Calculated properties

V2Y5O12 (#2) was studied in r²SCAN+U, where its net magnetic moment equals 0.00 μB per atom.

Pb3Sr2O8 (#12) was studied in HSE06, where its net magnetic moment equals 0.00 μB per atom.

Within r2SCAN, Fe3Zn (Fm-3m) is found to have a net magnetic moment of 1.98 μB per atom.

Cu7Ag16NaP8S32 (#82) was studied in r²SCANh, where its net magnetic moment equals 0.00 μB per atom.

Within r2SCAN, AlNi2Si (#4) is found to have a net magnetic moment of 0.00 μB per atom.

willemite (zinc silicate) was studied in r2SCAN, where its net magnetic moment equals 0.00 μB per atom.

Within r2SCAN, Cu4PdDy (#216) (remark: 4f moments left out) is found to have a net magnetic moment of 0.00 μB per atom.

Within HSE06, Nb6SrAgKCl18 (#146) is found to have a net magnetic moment of 0.00 μB per atom.

Within r2SCAN, AuNb6Sb (#200) is found to have a net magnetic moment of 0.00 μB per atom.

Within r²SCAN+rVV10, YCuZnAs2 (P3m1) is found to have a net magnetic moment of 0.00 μB per atom.

Li2TeCl6 (#162) was studied in r²SCAN+D4, where its net magnetic moment equals 0.00 μB per atom.

Within r2SCAN, ZrTi2S (Cmcm) is found to have a net magnetic moment of 0.00 μB per atom.

CoSbS (P213) was studied in r2SCAN, where its net magnetic moment equals 0.00 μB per atom.

Co47Ga16Sb (Fmm2) was studied in r2SCAN (remark: the magnetic order is undecided), where its net magnetic moment equals 1.20 μB per atom.

hexagonal SnFe3 was studied in r2SCAN, where its net magnetic moment equals 2.00 μB per atom. Experimentally, it has a net moment of 1.7 μB/atom (at 2 K, by SQUID magnetometry, on a single crystal).

MnMgTe2 (#164) was studied in r²SCAN+rVV10, where its net magnetic moment equals 0.00 μB per atom.

La2OSe2 (#14) was studied in HSE06, where its net magnetic moment equals 0.00 μB per atom.

Within HSE06, Au2Ba5O8 (#139) is found to have a net magnetic moment of 0.00 μB per atom.

Within r²SCAN+rVV10, ordered Sn0.25Ge0.25Si0.5 (#122) is found to have a net magnetic moment of 0.00 μB per atom.

Within r²SCAN+rVV10, Pd4Gd3Si4 (#71) is found to have a net magnetic moment of 0.00 μB per atom.

Ta3Te4Se2 (#12) was studied in r²SCAN+rVV10, where its net magnetic moment equals 0.00 μB per atom.

Within r²SCAN+U, NbCu16Bi7O32 (#5) (remark: the magnetic order is undecided) is found to have a net magnetic moment of 0.00 μB per atom.

Within r2SCAN, PtHf44B90 (#65) is found to have a net magnetic moment of 0.00 μB per atom.

Zn2Ag2F7 (#227) was studied in r2SCAN (remark: the magnetic order is undecided), where its net magnetic moment equals 0.09 μB per atom.

WSrN3 (#14) was studied in r²SCAN+rVV10, where its net magnetic moment equals 0.00 μB per atom.

ZrY8N6 (#148) was studied in r²SCAN+rVV10, where its net magnetic moment equals 0.00 μB per atom.

CdZr3N (#221) was studied in r2SCAN, where its net magnetic moment equals 0.00 μB per atom.

Within r²SCAN+rVV10, Bi15AgGe16Te48 (#5) (remark: the magnetic order is undecided) is found to have a net magnetic moment of 0.01 μB per atom.

WSn2O5 (#14) was studied in r²SCAN+rVV10, where its net magnetic moment equals 0.00 μB per atom.

Within r²SCAN+rVV10, In2BeSe4 (#82) is found to have a net magnetic moment of 0.00 μB per atom.

CsCl-type ZnMn was studied in r2SCAN, where its net magnetic moment equals 0.00 μB per atom.

ZrIn2Se3 (#11) was studied in r2SCAN, where its net magnetic moment equals 0.00 μB per atom.